| Formula | Symmetry | System | Functional | Computed bandgap [eV] | experimental value |
|---|---|---|---|---|---|
| hexagonal SnAlAu$_{2}$ | P-6m2 | -2.25% strain applied along the [0001] axis | SCAN | 0.0 | - |
| tetragonal InSe | I4/mcm | - | rSCAN | 0.2 | InSe (rhombohedral, R3m): band gap = 1.32 eV (indirect) |
| rhombohedral Sr$_{6}$Li$_{2}$SbAsO$_{12}$ | R-3 | ε$_{biax}$ = +0.8% in the (11-20) plane | PBEsol | 3.1 | - |
| tetragonal YSi$_{2}$NbO$_{8}$ | I-4 | ε$_{biax}$ = -2.4% in the (001) plane | PBE | 2.9 | - |
| orthorhombic GaIn$_{3}$P$_{4}$ | Amm2 | - | PBE | 0.6 | In0.75Ga0.25P (P63mc): band gap = 1.6 eV (nanostructure, 10 K, photoluminescence assigned to band-to-band emission) |
| Zn$_{2}$NBr | - | 2D sheet, keeping the Zn$_{2}$NCl lattice | LAK | 1.0 | - |
| monoclinic ZnCdMg$_{2}$O$_{4}$ | Pm | ε$_{biax}$ = -0.8% in the (001) plane | PBEsol+D3 | 1.2 | - |
| LaYO3 | P-3m1 | +3.6% biaxial strain in the (0001) plane, other dimensions held | RPBE+SOC | 3.5 | - |
| trigonal Ca$_{2}$NCl | P-3m1 | - | HSE06@PBE | 3.4 | - |
| rhombohedral Al$_{3}$Sc$_{3}$YN$_{7}$ | R3m | ε$_{biax}$ = +1.2% in the (0001) plane | PBEsol | 0.2 | - |
| orthorhombic Hf$_{2}$BiKO$_{6}$ | Pmm2 | - | PBE | 3.4 | - |
| HfSe2 | - | sheet, +2.4% uniaxial strain in its plane, at right angles to a shortest lattice vector, other dimensions held | HSE06@PBE | 1.3 | - |